InGaN<sub>2</sub> (P3m1, no. 156)
functional: LDA
calculated lowest direct band-gap energy E<sub>dir</sub>: 0.341 eV
observed: In0.5Ga0.5N (alloy, wurtzite, P63mc): band gap 1.75 eV (film, 295 K, optical absorption)